Formula	Space group	Case	Method	Remark	Volume per atom [Å3/atom]	expt.
wurtzite Si$_{0.5}$Ge$_{0.5}$	P6$_3$mc	-	PBE	-	22.1	-
B2 AlNi	Pm-3m	-	r2SCAN	-	11.7	volume = 11.96 Å³/atom (diffraction)
SSeSn	P2/m	under uniaxial strain of +2% in the [001] direction	PBE+D3(BJ)	-	24.3	-
CsP$_2$Sc$_2$	I4/mmm	-	MACE-MPA-0 (machine-learned potential)	doubtful: it relaxed to a cell whose proportions differ from the given one's by over 8%	29.7	-
Cd$_2$HgS$_5$Zn$_2$	R3m	-	CHGNet 0.3.0 (machine-learned potential)	-	23.8	-
CMoNTa	P3m1	-	PBEsol	-	10.5	-
Ge$_2$Pd$_2$Ru$_3$Si$_3$	Cmmm	under an applied pressure of 4.5 GPa	MACE-MPA-0 (machine-learned potential)	-	13.4	-
Zr4AlGe	P-6m2	-	PBEsol	-	19.4	-
B$_6$Nb$_5$	Cmmm	-	SevenNet-0 (machine-learned potential)	-	10.9	-
AsBInP	Pm	-	PET-OMat-S (machine-learned potential)	-	19.4	-
KTlBr2	P-3m1	-	RPBE	-	42.3	-
CrN$_2$V$_2$W	P4mm	-	r2SCAN	-	10.3	-
B$_2$Rh$_3$Zr	P6/mmm	-	PBE	-	12.8	-
Hf2SnC MAX phase	P63/mmc	-	MACE-MPA-0 (machine-learned potential)	-	17.4	-
MnZn3	Pm-3m	-	MACE-MPA-0 (machine-learned potential)	-	14.1	-
FeLa$_2$O$_6$Sc	R$\bar{3}$	under an applied pressure of 20 GPa	r2SCAN	-	11.1	-
Ge$_2$O$_6$ScTa	Fm$\bar{3}$m	-	PBE	-	13.0	-
Al$_3$AsP$_2$	P3m1	under uniaxial strain of -1.5% in the [1$\bar{1}$00] direction	GFN1-xTB (tight binding)	-	21.3	-
AuInSn$_3$	Cc	under uniaxial strain of -0.5% in the [001] direction	PET-OMat-S (machine-learned potential)	-	26.1	-
strontium metagermanate (SrGeO$_3$)	R32	under an applied pressure of 20 GPa	PBE	-	11.6	SrGeO3 (C2/c) at ambient pressure: volume = 15.91 Å³/atom (293 K, diffraction)
Ga$_3$N$_4$Sb	P3m1	-	r2SCAN+SOC	-	12.9	-
ordered Hf$_{0.5}$Ti$_{0.5}$O$_2$	Pmmn	-	MACE-MPA-0 (machine-learned potential)	-	10.8	-
HfO$_8$Si$_2$Zr	I$\bar{4}$m2	under an applied pressure of 15 GPa	PET-MAD-S 1.6 (machine-learned potential)	-	10.2	-
Eu$_2$NiP$_3$	Pnma	-	PBE+U	-	21.4	-
Al1 Cl6 In1 Na2	No. 123	-	PBEsol	-	27.7	-
Al$_3$Ni$_2$Y	P6/mmm	under biaxial strain of -1.5% in the (11$\bar{2}$0) plane	PET-OMat-S (machine-learned potential)	-	15.6	-
Ge$_2$HfO$_8$Ti	Immm	-	PBE	-	10.8	-
O$_4$TaW	Cmmm	-	r2SCAN	-	11.4	-
CrMoN$_4$W$_2$	P3m1	-	r2SCAN	-	9.6	-
Ge2InSbTe5	Cm	-	PET-OMat-S (machine-learned potential)	-	33.3	-
W2O3Se3	Cmm2	at 4 GPa	PBEsol	-	20.8	-
rock-salt NaCl	Fm-3m	at 1 GPa	PET-OMat-S (machine-learned potential)	-	22.2	NaCl (Fm-3m) at ambient pressure: volume = 22.19 Å³/atom (diffraction)